PET-OMat-S (machine-learned potential) run on Si6Sn5Ge (Cm) finished: formation energy = 0.12 eV/atom
DFT (LDA) run on GaIn3S4 (P3m1, trigonal) finished: formation energy = -0.62 eV/atom
rev-vdW-DF2 run on δ-gallium selenide finished: formation energy = -0.56 eV/atom [measured: GaSe (P-6m2): formation enthalpy = -159 kJ/mol (298 K)]
DFT-r2SCAN run on xenotime-type scandium arsenate (remark: doubtful: it includes the strain energy of another functional's geometry) finished: formation energy = -2.50 eV/atom
PBE+D3(BJ) run on SSeSn (C2/m, monoclinic) finished: formation energy = -0.44 eV/atom
r2SCAN+D3(BJ) run on hexagonal gallium telluride, atomically thin sheet, 1-layer finished: formation energy = -0.37 eV/atom
PET-OMat-S (machine-learned potential) run on C2Hf2NZr (P2/m, monoclinic) finished: formation energy = -1.32 eV/atom
PET-OMat-S (machine-learned potential) run on Ge2Si6TaTi3 (C2, monoclinic) finished: formation energy = -0.48 eV/atom
DFT-r2SCAN run on AlAsGaIn2P3 (Cm, monoclinic) finished: formation energy = -0.48 eV/atom
DFT-PBE run on Co2NiPd (Pmmm, orthorhombic) (remark: doubtful: it includes the strain energy of another functional's geometry) finished: formation energy = 0.08 eV/atom
DFT (LDA) run on PdSSe (Pca21, orthorhombic) (remark: doubtful: it includes the strain energy of another functional's geometry) finished: formation energy = -0.31 eV/atom
PBE+D3(BJ) run on Bi2Sb2SeTe5 (Pm), sheet, 1 layer finished: formation energy = -0.11 eV/atom